DFT results

PET-OMAD-S (machine-learned potential) run on GeSb2Se2Te2 [I-4m2, tetragonal] finished: lowest optical phonon at the zone centre (negative if imaginary) = -97.97 cm⁻¹
GGA-PBEsol run on HfSiO4 [C2/c] finished: mean distance from the Hf site to its 4 nearest neighbours = 1.929 Å
GFN1-xTB (tight binding) run on B4N3As [Pmm2, orthorhombic], constrained to the B4N3P lattice finished: density of states within about 0.2 eV of the Fermi level = 0.132 states/eV per atom
PET-MAD-S 1.6 (machine-learned potential) run on hexagonal-diamond Ge, -2.4% biaxial strain parallel to (0001) (remark: without LO-TO splitting) finished: highest zone-center phonon frequency = 301 cm⁻¹ [experiment: unstrained Ge (4-layer polytype, P63/mmc): highest zone-centre phonon 299 cm⁻¹ (powder, Raman)]
vdW-DF2 run on Fe5Pt2Ni4Ag [Pmm2, orthorhombic] finished: density of states within about 0.4 eV of the Fermi level = 0.775 states/eV per atom, spin polarisation near the Fermi level = -54.07 %, largest spin moment on one atom = 2.849 μB
HSE06@PBE run on Bi3SbTe6, sheet, +0.5% uniaxial strain along a shortest lattice vector finished: calculated smallest direct gap = 1.601 eV
LDA run on BaVSe3 [P63/mmc, hexagonal], opposite spins on successive (0001) layers finished: volume = 22.9 Å³ per atom [experiment: BaVSe3 (P63/mmc): volume 24.87 Å³/atom (diffraction)]
PET-OMAD-S (machine-learned potential) run on SnSi3C2Ge2 [Pmm2] (remark: doubtful: it relaxed to a cell whose proportions differ from the given one's by over 8%) finished: shear modulus (Hill average) = 38.34 GPa, Young's modulus (Hill average) = 102.8 GPa
r2SCAN+D3(BJ) run on Cd3S2Se [Imm2] finished: calculated smallest direct gap = 1.341 eV
PBE+U run on Eu2Fe17C3 [R-3m, rhombohedral] finished: lattice constant a = 8.748 Å, lattice constant c = 12.41 Å
GGA-PBEsol run on Pb2FeNbO6 [P4/mmm, tetragonal], -0.8% biaxial strain parallel to (001) finished: net magnetic moment = 0.33 μB per atom
GGA-PBE run on Ge3C [P-4m2, tetragonal] finished: lattice constant a = 3.644 Å, lattice constant c = 5.296 Å, density = 5.429 g/cm³, mean distance to the nearest neighbour = 2.191 Å, shortest distance from C to its first shell of neighbours = 2.123 Å, longest distance from C to its first shell of neighbours = 2.123 Å
GGA-PBEsol run on Zr6CoAlSb [P-62m, hexagonal] finished: density of states within about 0.4 eV of the Fermi level = 0.926 states/eV per atom, energy relative to the P-6 order = -3.175 meV/atom
r²SCAN run on Ba2LaSbO6 [R-3, rhombohedral] finished: volume = 16.2 Å³ per atom
GGA-PBE run on LaTiAl2O6 [I-42m, tetragonal], constrained to the LaYAl2O6 lattice finished: mean distance to the nearest neighbour = 2.013 Å, mean distance from the Ti site to its 4 nearest neighbours = 2.157 Å
GGA-PBEsol run on HfWO4 [P21], +3% shear strain between [100] and [010] finished: energy relative to the unstrained cell = 3.576 meV/atom, shear stress = 3.531 GPa